Task: estimate the r²SCAN+rVV10 result for C2F2O6Pb3 (space group C2, monoclinic).
Answer: density 7.41 g/cc and atomization energy per atom 5.13 eV atom⁻¹

Task: estimate the HSE06 result for Ba2O8SrV2 (space group R3m, rhombohedral).
Answer: theoretical band gap Eg 5.4 eV

Q: What does r²SCAN+rVV10 give for MoO5P (space group P4/n, tetragonal)?
A: The B0 is 67 GPa.

Q: What does r²SCAN+rVV10 give for BaSrSnS4 (space group Ama2)?
A: The density is 3.89 g/cc, the energy above the convex hull of competing phases is 27 meV atom⁻¹ and the atomization energy per atom is 4.51 eV atom⁻¹.

Task: estimate the r2SCAN result for BaF6OV2 (space group Cc, monoclinic).
Answer: magnetic moment per atom 0.4 Bohr magnetons per atom

Task: estimate the r2SCAN result for Cs3NiO2(O2)2 (space group P-1).
Answer: theoretical band gap Eg 0.6 eV

Q: What does HSEsol give for Cl6InTl3 (space group C2/m, monoclinic)?
A: The formation energy per atom is -1.1 eV atom⁻¹.

Task: estimate the PBE result for KLaSe2 (space group R-3m).
Answer: theoretical band gap Eg 2.3 eV

Task: estimate the r2SCAN result for Mn6NiSiTi4 (space group P-3m1, trigonal).
Answer: density 5.88 g/cc, energy above the convex hull of competing phases 39 meV atom⁻¹, atomization energy per atom 4.23 eV atom⁻¹ and DOS at EF 0.52 per eV per atom

Task: estimate the PBE result for VFe (space group Pm-3m).
Answer: shear elastic modulus 62 GPa and Young's modulus 170 GPa
Measurements on it find a shear modulus of 65.6 GPa (ultrasonic pulse-echo).

Q: What does r²SCAN+rVV10 give for Mn5Fe2S8 (space group Amm2)?
A: The conduction-band-edge exchange splitting ΔEex is 1.01 eV.

Q: What does HSEsol give for K2MgSiS4 (space group I-4)?
A: The magnetic moment per atom is 0.0 Bohr magnetons per atom.

Q: What does r²SCAN+rVV10 give for Br10Cs4I2Sn3 (space group C2/m, monoclinic)?
A: The magnetic moment per atom is 0.0 Bohr magnetons per atom.

Q: What does r²SCAN+U give for K2CrRhF6 (space group Fm-3m)?
A: The formation energy per atom is -2.6 eV atom⁻¹.

Q: What does r²SCAN+rVV10 give for Li2CO3 (space group Cm)?
A: The average volume per atom is 9 Å³/atom.
Measurements on Li2CO3 (C2/c) find a volume of 9.73 Å³/atom (diffraction).

Q: What does r2SCAN give for Ga4Mn6Pt9 (space group C2/m, monoclinic)?
A: The highest magnetic moment on any atom is 4.02 μ_B and the energy of the lowest non-ferromagnetic order relative to the ferromagnetic state is -131 meV per magnetic atom.